Calculations on BeBr2 in Ibam with HSEsol yield a cell length a of 5.927 angstrom, a b-axis length of 10.986 angstrom and a c lattice constant of 5.519 angstrom. As measured, BeBr2 (Ibam) has a = 5.569, b = 10.405, c = 5.543 Å (diffraction, on the paper's own axes). With revPBE+D3, we obtain for tetragonal gamma-LiAlO2 a cell length a of 5.143 angstrom and a c lattice constant of 6.259 angstrom. In experiments on it, a = 5.169, c = 6.267 Å (γ). Calculations on Rh in Fm-3m with r²SCANh yield a cell length a of 3.784 angstrom. Experiment gives it a = 3.8 Å (cubic close packed, electrolytically deposited). Calculations on hexagonal WC in P-6m2 with HSEsol yield a cell length a of 2.885 angstrom and a c lattice constant of 2.815 angstrom. In experiments on it, a = 2.91, c = 2.84 Å (hexagonal). With PBE, we obtain for orthorhombic CaZrO3 a cell length a of 5.802 angstrom, a b-axis length of 8.067 angstrom and a c lattice constant of 5.615 angstrom. When it is measured, a = 4.02 Å (perovskite, pseudocubic cell, on the paper's own axes). Calculations on SrB6 in Pm-3m with optB88-vdW yield a cell length a of 4.189 angstrom. In the lab, it shows a = 4.2 Å (CaB6 type (D21)). Calculations on GdAg2 in I4/mmm with B3LYP yield a cell length a of 3.864 angstrom and a c lattice constant of 9.357 angstrom. Experimentally, it has a = 3.728, c = 9.296 Å (MoSi2 type, X-ray diffraction). Calculations on type-II clathrate Na3Si17 with HSE06+D3 yield a cell length a of 14.526 angstrom. Experimentally, it has a = 14.712 Å (clathrate-II, 300 K, synchrotron powder XRD). Calculations on orthorhombic ZnGeN2 with r²SCAN0 yield a cell length a of 5.419 angstrom, a b-axis length of 6.401 angstrom and a c lattice constant of 5.152 angstrom. When it is measured, a = 6.44, b = 5.467, c = 5.191 Å (ordered orthorhombic, wurtzite-derived, Pna21 setting, x-ray diffraction, on the paper's own axes). Calculations on perovskite KNiF3 with LDA yield a cell length a of 3.903 angstrom. Measurements on it find a = 4.018 Å (cubic perovskite). Calculations on LiNb3O8 in P21/c with B3LYP yield a cell length a of 7.580 angstrom, a b-axis length of 5.060 angstrom, a c lattice constant of 15.467 angstrom and a lattice parameter β of 106.76 °. When it is measured, a = 7.459, b = 5.034, c = 15.27 Å (crystal structure determination, on the paper's own axes). With SCAN, we obtain for scheelite LiLuF4 a cell length a of 5.104 angstrom and a c lattice constant of 10.476 angstrom. As measured, it has a = 5.126, c = 10.53 Å (scheelite, single crystal). With AM05, we obtain for hexagonal FeGe in P6/mmm a cell length a of 4.893 angstrom and a c lattice constant of 3.977 angstrom. Measurements on it find a = 4.983, c = 4.049 Å (B35 (CoSn-type) kagome, above CDW transition, single crystal, 150 K, synchrotron single-crystal XRD). With revPBE+D3, we obtain for BaCuB2O5 in C2 a cell length a of 6.491 angstrom, a b-axis length of 9.230 angstrom, a c lattice constant of 4.022 angstrom and a lattice parameter β of 96.79 °. Experiment gives it a = 6.485, b = 9.165, c = 3.971 Å (on the paper's own axes). Calculations on C15 LaPt2 in Fd-3m with r2SCAN yield a cell length a of 7.817 angstrom. In experiments on LaPt2 (Fd-3m), a = 7.781 Å (diffraction). With LDA, we obtain for cubic CdTe a cell length a of 6.410 angstrom. As measured, it has a = 6.48 Å (zincblende, 300 K). Calculations on Cs2AgBiCl6 double perovskite with AM05 yield a cell length a of 10.799 angstrom. In the lab, it shows a = 10.793 Å (cubic double perovskite, single crystal, 298 K, single-crystal X-ray diffraction). With r²SCANh, we obtain for NdFeO3 in Pnma a cell length a of 5.603 angstrom, a b-axis length of 7.752 angstrom and a c lattice constant of 5.440 angstrom. As measured, NdFeO3 (Pnma) has a = 3.87 Å (perovskite, cubic or pseudocubic cell, on the paper's own axes). With PBEsol, we obtain for cubic Laves phase LuIr2 a cell length a of 7.430 angstrom. In the lab, it shows a = 7.443 Å (diffraction). Calculations on laurite (RuS2) with BEEF-vdW yield a cell length a of 5.678 angstrom. As measured, RuS2 (Pa-3) has a = 5.58 Å (pyrite). Calculations on NaInSe2 in R-3m with HSE06+D3 yield a cell length a of 3.925 angstrom and a c lattice constant of 20.317 angstrom. In experiments on it, a = 3.972, c = 20.89 Å (diffraction). Calculations on Tl2TeI6 in P21/c with optB86b-vdW yield a cell length a of 7.699 angstrom, a b-axis length of 8.269 angstrom, a c lattice constant of 13.598 angstrom and a lattice parameter β of 123.71 °. Experiment gives Tl2TeI6 (P21/c) a = 7.765, b = 8.174, c = 13.756 Å (X-ray powder diffraction, on the paper's own axes). With r2SCAN, we obtain for cotunnite-type SrH2 in Pnma a cell length a of 6.347 angstrom, a b-axis length of 3.842 angstrom and a c lattice constant of 7.301 angstrom. Experiment gives it a = 6.382, b = 3.874, c = 7.322 Å (powder X-ray diffraction, on the paper's own axes). With HSE06+D3, we obtain for CsH2PO4 in P21/m a cell length a of 4.873 angstrom, a b-axis length of 6.271 angstrom, a c lattice constant of 7.747 angstrom and a lattice parameter β of 107.69 °. As measured, CsH2PO4 (P21/m) has a = 7.899, b = 6.325, c = 4.89 Å (200 K, experimental value quoted from Frazer et al., on the paper's own axes).